First-principles data

Task: estimate the r2SCAN+rVV10 result for monoclinic Cu$_{2}$Ga$_{2}$TeS$_{3}$ (space group No. 5).
Answer: E$_{form}$ -0.57 eV/atom

Task: estimate the r²SCAN result for MgNi3Si2 (space group Imm2).
Answer: average volume per atom 12.9 Å^3/atom

Q: What does phonons alone in PBEsol, with the spins held in order, at 300 K give for Sc2Fe3Al (space group P63/mmc)?
A: The electron mean free path due to electron-phonon scattering at 300 K is 2.8 nm and the phonon-limited electrical resistivity at 300 K is 119.07 micro-ohm cm.

Task: estimate the r2SCAN+rVV10 result for tetragonal RbSnTe$_{2}$ (space group No. 140).
Answer: computed band gap 0.00 eV

Task: estimate the AMSET without the carriers' screening of phonons (r2SCAN's bands fitted to HSE06's, with spin-orbit coupling) result for monoclinic Tl$_{2}$BiSbTe$_{4}$ (space group No. 10).
Answer: polar optical phonon scattering rate of holes in the pure crystal at 900 K 122.0 per ps

Task: estimate the r²SCAN result for trigonal HfZr$_{3}$C$_{2}$ (space group No. 164).
Answer: total magnetic moment per atom 0.00 μB/atom

Task: estimate the r²SCAN result for monoclinic LaB$_{3}$O$_{6}$ (space group No. 15).
Answer: total magnetic moment per atom 0.00 μB/atom

Q: What does Boltzmann equation in r2SCAN give for trigonal YSc$_{2}$N$_{3}$ (space group No. 164)?
A: The Wigner coherence term as a fraction of the total lattice thermal conductivity at 300 K (r2SCAN, Boltzmann transport) is 2.65 %, the ratio of κ$_{L}$ in the most conductive direction to that in the least conductive at 300 K (Boltzmann transport, r²SCAN) is 1.10, the minimum over directions of the lattice thermal conductivity κ$_{l}$ at 300 K from r2SCAN Boltzmann transport is 14.87 W m-1 K-1, the average phonon broadening relative to mode frequency at 300 K from the BTE with the r2SCAN functional is 1.70 % and the average lattice thermal conductivity at 300 K from the Boltzmann transport equation with r2SCAN is 15.88 W m-1 K-1.

Task: estimate the r²SCAN result for orthorhombic Sr$_{2}$Ag$_{5}$Ga$_{5}$ (space group No. 47).
Answer: crystallographic density D$_{x}$ 7.25 g/cc, energy above the convex hull of competing phases 51 meV/atom, E$_{coh}$ 2.96 eV/atom and Fermi-level density of states 0.35 per eV per atom

In experiments on In6WO12 (R-3), the volume is 12.19 Å³/atom (diffraction).
Task: estimate the RPBE result for rhombohedral In$_{6}$WO$_{12}$ (space group No. 148) (compare: mixture).
Answer: GGA-RPBE atomic volume 13.13 Å^3/atom and E$_{form}$ (GGA-RPBE) -1.497 eV/atom

Q: What does r²SCAN give for monoclinic Hf$_{3}$SnO$_{8}$ (space group No. 3)?
A: The CBM effective mass is 1.13 m₀.

Task: estimate the r2SCAN+rVV10 result for the (100) surface of BiRhS (space group P213).
Answer: valence band maximum below the vacuum level 4.69 eV

Task: estimate the r2SCAN+U result for triclinic LiCr$_{2}$Mo$_{3}$O$_{12}$ (space group No. 2).
Answer: crystallographic density D$_{x}$ 3.99 g/cc and energy above the convex hull of competing phases 52 meV/atom

Measurements on BiAlO3 (R3c) find a density of 8.201 g/cm³ (perovskite, from unit-cell volume).
Task: estimate the r2SCAN+rVV10 result for rhombohedral BiAlO3 (space group R3c).
Answer: crystallographic density D$_{x}$ 8.58 g/cc, energy above the convex hull of competing phases 30 meV/atom and E$_{coh}$ 5.31 eV/atom

Task: estimate the r2SCAN+rVV10 result for tetragonal Ba$_{8}$HfTi$_{7}$O$_{24}$ (space group No. 107).
Answer: total magnetic moment per atom 0.00 μB/atom

Task: estimate the HSE06 result for AgMgInSe3 (space group C222).
Answer: computed band gap 1.46 eV

Q: What does r²SCAN give for the (100) surface of TaMn3 (space group Fm-3m)?
A: The surface energy σ is 2.03 J/m².

Q: What does G0W0@r2SCAN give for Zn2GeS4 (space group I-4) (start: r²SCAN)?
A: The G0W0-corrected r2SCAN minimum direct band gap is 3.56 eV and the ΔE$_{g}$ (direct minus fundamental, G0W0 from r²SCAN) is 0.00 eV.

Q: What does r²SCAN give for K6Si10O23 (space group Amm2)?
A: The computed min. direct gap is 5.27 eV.

Q: What does r2SCAN+U give for melilite Sr$_{2}$CoSi$_{2}$O$_{7}$?
A: The compression modulus is 96 GPa.

Q: What does r2SCAN, from the optical spectrum give for Ti2Nb2C3 (space group C2/m)?
A: The Drude plasma energy ħω_p is 3.34 eV.

Q: What does r2SCAN, from the Fermi surface give for Ni2Se3 (space group P-31c)?
A: The mean plasma energy ħω_p is 2.54 eV.

Q: What does HSE06 give for monoclinic Ca$_{2}$TmSbO$_{6}$ (space group No. 14) (remark: 4f levels left out)?
A: The computed min. direct gap is 6.11 eV.

Task: estimate the Boltzmann equation in r2SCAN+rVV10 result for trigonal Mo$_{2}$TeSe$_{3}$ (space group No. 156) (remark: relaxed again to a volume 10% larger than its try's).
Answer: Wigner coherence term as a fraction of the total lattice thermal conductivity at 300 K (r2SCAN, Boltzmann transport) 0.16 %, ratio of κ$_{L}$ in the most conductive direction to that in the least conductive at 300 K (Boltzmann transport, r²SCAN) 22.11, κ$_{lat}$ along the lowest-conductivity axis (T = 300 K, r2SCAN+rVV10) 1.74 W m-1 K-1, mode-averaged phonon linewidth normalized by frequency at 300 K in r2SCAN with van der Waals corrections 0.3 % and average lattice thermal conductivity at 300 K from the Boltzmann transport equation with r2SCAN 26.28 W m-1 K-1

Q: What does r²SCAN give for the (110) surface of TiSnO4 (space group Cmm2)?
A: The surface energy σ is 1.23 J/m².

Task: estimate the HSE06 result for triclinic Ca$_{3}$Ru$_{2}$O$_{9}$ (space group No. 2).
Answer: computed band gap 1.72 eV

Q: What does r²SCAN give for the (210) surface of PdAl (space group P213)?
A: The E$_{vac}$ − E$_{F}$ is 4.50 eV.

Q: What does r2SCAN+rVV10 give for monoclinic Pd$_{3}$Te$_{4}$ (space group No. 12)?
A: The average volume per atom is 23.2 Å^3/atom.

Task: estimate the r2SCANh result for monoclinic LuMoO$_{4}$ (space group No. 13).
Answer: total magnetic moment per atom 0.00 μB/atom

Q: What does r²SCAN give for monoclinic Hf$_{4}$GeSi$_{3}$ (space group No. 11)?
A: The fraction of the positive contribution to thermal expansion canceled by modes with negative Grüneisen parameters at 300 K (r2SCAN) is 0.00 % and the orientationally averaged coefficient of linear thermal expansion α$_{L}$ at 300 K from fully quasiharmonic r²SCAN calculations is 8.3 ×10⁻⁶ K⁻¹.

Task: estimate the r2SCAN+rVV10 result for ZnIn2GeP4 (space group I-42m).
Answer: modulus of rigidity 41 GPa and modulus of elasticity in tension 105 GPa

Task: estimate the r²SCAN result for monoclinic Na$_{2}$CuIn$_{3}$ (space group No. 8).
Answer: total magnetic moment per atom 0.00 μB/atom